We ran PBE on Al2Pt2Y (space group I4/mmm) and found that its density is 9.43 g/cm³, its energy above competing phases is -11 meV/atom, its cohesive energy is 5.54 eV/atom and its states at Fermi level is 0.54 per eV per atom.

We ran r2SCAN on VO2F (space group Pna21) and found that its electronic permittivity is 5.11.

We ran r2SCAN on Bi2RbO2F3 (space group Cmcm) and found that its net magnetic moment is 0.00 μB per atom.

When CuLi3Cl4 (space group Pm-3m) is calculated with r²SCAN, of the electrons alone, at long wavelengths, the refractive index is 1.886 and the birefringence is 0.000.

When RhLi3 (space group Fm-3m) is calculated with r2SCAN, the volume is 13.4 Å³ per atom.

We ran phonons alone in PBEsol, at 300 K on Mg2Pd (space group I4/mcm) and found that its mean free path of electrons at 300 K is 24.0 nm.

We ran r2SCAN on ThNF (space group R-3m) and found that its net magnetic moment is 0.00 μB per atom.

We ran r²SCAN+D4 on ICl3 (space group P-1) and found that its volume is 30.7 Å³ per atom. When it is measured, the volume is 30.47 Å³/atom (diffraction).

We ran r2SCAN on PbIn2Li3 (space group P-3m1) and found that its volume is 20.2 Å³ per atom.

We ran PBEsol on ThHg3 (space group P63/mmc) and found that its ratio of the highest to the lowest resistivity by direction is 1.07, its phonon-limited resistivity at 300 K along the best direction is 31.33 μΩ cm, its resistivity at 300 K of a square wire 8 nm wide is 52.7 μΩ cm, its Drude lifetime of the electrons at 300 K is 9.5 fs, its plasma energy in PBEsol is 4.02 eV and its phonon-limited resistivity at 77 K by Ziman's formula is 7.42 μΩ cm.

We ran r²SCAN+rVV10 on TaCu2NaSe4 (space group P-42m) and found that its lowest optical vibration at Γ is 65 cm⁻¹ and its highest vibration at Γ, with the longitudinal shift is 309 cm⁻¹.

We ran r2SCAN on cubic double perovskite AlSr2SbO6 and found that its computed least direct gap is 3.14 eV.